At the SCAN level, ordered Ga0.5Al0.5N in P3m1 shows an atomic volume of 10.9 Å³ per atom. According to PBEsol, zinc-blende AlAs in F-43m (-1% uniaxial strain parallel to [001]) has an atomic volume of 22.8 Å³ per atom. As measured, unstrained AlAs (F-43m) has a volume of 22.67 Å³/atom (diffraction).